Computed values

- CuSc2SbO6 (space group R3): r2SCAN mean atomic volume 12.0 A^3/atom
- Ba3Fe2Ge4O14 (space group C2): r2SCAN+U mean atomic volume 14.5 A^3/atom
- La12SnGe5 (space group Immm): r2SCAN mean atomic volume 31.2 A^3/atom
- CaLa6Se8 (space group Fm-3m): r2SCAN+rVV10 mean atomic volume 29.6 A^3/atom
- Hf4TaZn3 (space group P4/mmm): r2SCAN mean atomic volume 18.4 A^3/atom
- CH3N5 (space group P212121): r2SCAN+rVV10 mean atomic volume 8.7 A^3/atom
- HfTi2V (space group P4/mmm): r2SCAN mean atomic volume 18.0 A^3/atom
- Ba2CuHfS5 (space group Cmc21): r2SCAN+rVV10 mean atomic volume 24.1 A^3/atom
- AgVO3 (space group P21/m): r2SCAN mean atomic volume 15.8 A^3/atom [experiment: AgVO3 (C2/c): volume = 14.08 Å³/atom (diffraction)]
- Ba2IrSnN (space group P4/mmm): r2SCAN+rVV10 mean atomic volume 27.0 A^3/atom
- Hf3C2 (space group R-3m): r2SCAN mean atomic volume 14.9 A^3/atom
- Mg3In4Sn4 (space group C2/m): r2SCAN mean atomic volume 25.4 A^3/atom